Simulation summary

According to PBE+D3(BJ), ordered In0.75Ga0.25S (No. 6) has a hole mass (harmonic mean over directions) of 0.283 m_e, a shear modulus (Hill average) of 17.98 GPa, a Young's modulus (Hill average) of 45.13 GPa and a Poisson's ratio (Hill average) of 0.255.

According to PBEsol, NiPt (P4/mmm) (on the lattice of NiFe) has a mean distance to the nearest neighbour of 2.468 Å and a mean distance from the Pt site to its 12 nearest neighbours of 2.478 Å.

According to PBE, MgMn2Ga7Sn2 (No. 15) has a volume of 18.3 Å³ per atom.

According to LDA, a freestanding sheet of In3GaSe3S (strained -1.5% along both in-plane axes) has an electron affinity of 4.26 eV.

At the revTPSS level, ordered MnHg0.5Cd0.5 (No. 225) shows a net moment of 0.00 μB per atom.

At the PBE+D3(BJ) level, WSSe (No. 156) shows an energy relative to the P-6m2 order of -3.278 meV/atom.

According to r2SCAN, L12 Pt3Sn (Pm-3m) (at 5 GPa) has a lattice constant a of 4.001 Å, a density of 18.25 g/cm³, a mean distance to the nearest neighbour of 2.829 Å, a shortest distance from Sn to its first shell of neighbours of 2.829 Å, a longest distance from Sn to its first shell of neighbours of 2.829 Å and a change in volume of -2.093 %. When Pt3Sn (ordered Cu3Au type, Pm-3m) at ambient pressure is measured, a = 3.993 Å.

According to LDA, tantala (No. 55) ((010) plane strained biaxially by -1.2%) has a mean electron mass of 0.66 electron masses.

According to vdW-DF-C09, CdHgSTe (No. 156) (-1.5% biaxial strain parallel to (0001), zero out-of-plane strain) has a calculated band gap of 0.00 eV.

According to PBE, rutile HfO2 (P42/mnm) (+2% uniaxial strain along [110]) has a mean electron mass of 0.72 electron masses.

At the r2SCAN level, YNbCoNi (No. 38) (P = 6 GPa) shows a density of states within about 0.2 eV of the Fermi level of 0.726 states/eV per atom and a mean Fermi velocity of 3.174 10⁵ m/s.

At the PET-MAD-S 1.6 (machine-learned potential) level, Ge4P2BrI (No. 8) shows a lowest optical phonon at the zone centre (negative if imaginary) of -108.3 cm⁻¹.

At the PBEsol level, Cs4P2S5 (Cm) shows a calculated band gap of 2.05 eV.

According to PBE, La3AgSiS7 (No. 173) ((0001) plane strained biaxially by -1.5%) has a volume of 22.8 Å³ per atom. Experiment gives unstrained La3AgSiS7 (P63) a volume of 22.67 Å³/atom (293 K, diffraction).

According to PET-OMAD-S (machine-learned potential), RuCuAl6 (P-6m2) (at 2.5 GPa) has a volume of 14.8 Å³ per atom.

According to PBEsol, Nd2AlGaO6 (R-3) (+3% biaxial strain in the (0001) plane, other dimensions held) has a mean distance to the nearest neighbour of 2.032 Å, a shortest distance from O to its first shell of neighbours of 1.937 Å and a longest distance from O to its first shell of neighbours of 2.013 Å.